First-principles data

DFT-r2SCAN predicts that monoclinic ordered Hf0.5Zr0.5O2 (space group P2_1/c, No. 14) has a bulk modulus of 198 GPa.

DFT-r2SCAN predicts that Gd12Ta3PO28 (space group C2/m) has a bulk modulus of 141 GPa.

DFT-r2SCAN gives ThCr2Si2-type SrPd2Sb2 a volume of 23.8 Å³ per atom.

DFT-r2SCAN gives monoclinic ordered BeGeAs0.5P1.5 (101) (space group C2, No. 5) a surface energy of 1.13 J/m².

r2SCAN+rVV10 predicts that rhombohedral Ba1 C2 O6 Zn1 (space group R-3, No. 148) has a volume of 12.2 Å³ per atom.

DFT-r2SCAN predicts that hexagonal Al1 Hf2 N3 Sc2 (space group P6_3/mmc, No. 194) has a density of 7.93 g/cm³, an energy above competing phases of 71 meV/atom, a cohesive energy of 6.51 eV/atom and a states at Fermi level of 0.42 per eV per atom.

DFT-HSE06 predicts that hexagonal O13 Sr5 V3 (space group P6_3/m, No. 176) has a calculated least direct gap of 3.48 eV and a calculated band gap with spin-orbit coupling of 3.46 eV.

DFT-r2SCAN predicts that orthorhombic Hg1 Mg2 Se3 (space group Cmc2_1, No. 36) has a volume of 27.2 Å³ per atom.

DFT-PBEsol gives orthorhombic scandium monocarbide (space group Pnma, No. 62) an energy of formation of -0.54 eV per atom.

DFT-HSE06 predicts that GaAsTe (space group Pnma) has a calculated least direct gap of 0.94 eV and a calculated band gap with spin-orbit coupling of 0.73 eV.

DFT-r2SCAN predicts that TaAu5 (space group C2/m) has a volume of 17.6 Å³ per atom.

DFT-r2SCAN predicts that tetragonal As2 Sc2 Ti1 (001) (space group P4/nmm, No. 129) has a surface energy of 0.84 J/m².

r2SCAN+rVV10 gives rhombohedral Ba2 Ga1 Ni2 (space group R-3m, No. 166) a density of 5.48 g/cm³, an energy above competing phases of 0 meV/atom, a cohesive energy of 3.70 eV/atom and a states at Fermi level of 0.77 per eV per atom.

DFT-r2SCAN gives orthorhombic Ba7 In3 O2 (010) (space group Cmmm, No. 65) (remark: on the BaIn side of (010), next to Ba, at a higher saddle than the lowest, with the bond at 0.83 Å) a transition-state energy for splitting H2 in r2SCAN of 0.18 eV.

DFT (LDA) gives rhombohedral Hf1 N4 Sc4 (10-14) (space group R-3m, No. 166) a surface energy of 2.08 J/m².

r2SCAN+rVV10 predicts that hexagonal Bi2 Nb3 S6 (space group P6_3/mcm, No. 193) has a bulk modulus of 76 GPa.

r2SCAN, against HSE06's band edges predicts that interstitial Fe in AgCuGa2O4 (space group P-6m2) has a defect's deepest level, from the nearer band edge of 0.34 eV.

DFT-HSE06 gives triclinic Cl24 Mo1 Rh7 Se36 (space group P1, No. 1) a calculated least direct gap of 2.16 eV.

DFT-r2SCAN predicts that hexagonal Bi1 Ca1 Cu1 (space group P6_3/mmc, No. 194) has a net moment of 0.00 μB per atom.

GW (G0W0 from r2SCAN) predicts that tetragonal Be1 S4 Zn3 (space group I-42m, No. 121) (start: r²SCAN) has a calculated band gap of 4.34 eV.

DFT-r2SCAN gives ZrGeO4 (space group I41/amd) a volume of 11.8 Å³ per atom. Experimentally, ZrGeO4 (I41/a) has a volume of 10.41 Å³/atom (diffraction).

DFT-r2SCAN gives monoclinic Cl1 N3 Sr1 (space group P2_1/m, No. 11) an energy of formation of -1.03 eV per atom.

r2SCAN+rVV10 gives trigonal Li1 S6 Ti3 (0001) (space group P-3m1, No. 164) a surface energy of 0.19 J/m².

DFT-r2SCAN gives rhombohedral Cl1 Ge1 (space group R-3m, No. 166) a net moment of 0.00 μB per atom.

r2SCAN+rVV10 predicts that hexagonal strontium aluminate (space group P6_322, No. 182) has an energy of formation of -3.31 eV per atom. When SrAl2O4 (P21) is measured, the formation enthalpy is -2325 kJ/mol (298 K, Barin's thermochemical tables).

DFT-r2SCAN gives orthorhombic Hg2 Ir2 La5 (space group Cmce, No. 64) a net moment of 0.00 μB per atom.

DFT-HSE06 predicts that rhombohedral Ce1 O8 Th3 (space group R-3m, No. 166) has a calculated least direct gap of 3.74 eV, a calculated band gap with spin-orbit coupling of 3.53 eV, a density of 9.43 g/cm³ and an energy above competing phases of 7 meV/atom.

DFT-HSE06 gives monoclinic potassium tungstate (space group C2/m, No. 12) a calculated least direct gap of 6.48 eV and a calculated band gap with spin-orbit coupling of 6.27 eV.

DFT-HSE06 predicts that orthorhombic Be1 Ca2 P2 (space group Cmc2_1, No. 36) has an energy of formation of -1.05 eV per atom.

r2SCAN+rVV10 gives monoclinic Ba1 S4 Sn3 (111) (space group Pm, No. 6) a surface energy of 0.46 J/m².

DFT-HSE06 gives KIn4Cl5 (space group Immm) a calculated band gap of 2.55 eV.

r2SCAN+rVV10 gives the (100) surface of YRuAl (space group Pnma) a work function of 3.09 eV.